Calculated properties

## Sc$_2$SiTe (#194)
r2SCAN meta-GGA results
mass per unit volume: 4.40 g/cm³
energy relative to the most stable decomposition products: 26 meV per atom
energy of cohesion: 4.84 eV/atom
DOS at the Fermi level: 0.17 per eV per atom

## La$_4$C$_5$Cl$_2$ (#12)
r2SCAN meta-GGA results
net spin moment: 0.00 μB/atom

## G-type Ce$_2$Si$_2$O$_7$
r2SCAN meta-GGA results
ΔH$_f$: -3.44 eV/atom

## Sr$_3$(BO$_3$)$_2$ (#58)
r2SCAN meta-GGA results
V/N: 14.5 Å^3/atom
observed: Sr3(BO3)2 (R-3c): volume = 13.48 Å³/atom (diffraction)

## ScMnGe (P-62m)
r2SCAN+rVV10 results
ΔH$_f$: -0.70 eV/atom

## Al$_4$SiO$_8$ (#12)
r2SCAN+rVV10 results
phononic thermal conductivity κ$_{ph}$ parallel to the crystallographic a axis at 300 K from the BTE at the r2SCAN level: 17.83 W/m·K
lattice thermal cond. κ$_{latt}$ ∥ b (T = 300 K, r2SCAN, Boltzmann eq.): 42.87 W/m·K
κ$_{ph}$ ∥ c (300 K, BTE, r2SCAN): 23.79 W/m·K
Λ at κ$_{cum}$/κ$_L$ = 0.5 (r2SCAN phonon BTE, 300 K): 50.4 nm
isotopically pure average lattice thermal conductivity at 300 K (r2SCAN, BTE): 28.96 W/m·K
4ph scattering rate Γ$_{4ph}$ normalised by the total rate for heat-carrying modes at 300 K (BTE with r2SCAN force constants): 3.4 %

## NiAs-type ScTe, (10$\bar{1}$2) surface
DFT (PBEsol) results
WF: 3.32 eV

## MgMnP2O7 (C2), temperature: 300, mass of: Mg, mass: 300.0
Boltzmann equation in r2SCAN+U, with Mg's mass set to 300 results
remark: without scattering by spins
Tr(κ$_{ph}$)/3 at T = 300 K from the phonon Boltzmann equation at the r2SCAN+U level, with one atomic species assigned a different mass: 1.47 W/m·K
largest principal value of the r2SCAN+U BTE lattice thermal conductivity tensor at 300 K after mass substitution on one element: 1.68 W/m·K
minimum over directions of the lattice thermal conductivity κ$_l$ at 300 K from r2SCAN+U Boltzmann transport with mass substitution on one element: 1.20 W/m·K
ratio of κ$_{ph}$ in the most conductive direction to that in the least conductive at 300 K with one element assigned a different mass (BTE, r2SCAN with Hubbard U): 1.40
directionally averaged lattice thermal conductivity of the isotopically pure crystal at 300 K from the Boltzmann transport equation using r²SCAN+U, with an altered atomic mass for one element: 1.47 W/m·K
a-axis lattice thermal conductivity at 300 K (BTE, r2SCAN+U, atomic mass of one element modified): 1.52 W/m·K

## scheelite HfGeO$_4$
G0W0 from r2SCAN (with r2SCAN's spin-orbit coupling added) results
theoretical spin-orbit-corrected G0W0 minimum direct gap: 7.01 eV
lowest direct bandgap relative to the fundamental bandgap (one-shot GW with spin-orbit interaction): 0.14 eV

## Ag$_3$TiSe$_4$ (#215)
r2SCAN meta-GGA results
theoretical bandgap energy: 0.00 eV

## CuMg$_2$InSe$_4$ (#82)
r2SCAN meta-GGA results
bulk elastic modulus: 55 GPa

## Pd$_5$AlSb (#123), (0 0 1) surface
r2SCAN meta-GGA results
WF: 4.92 eV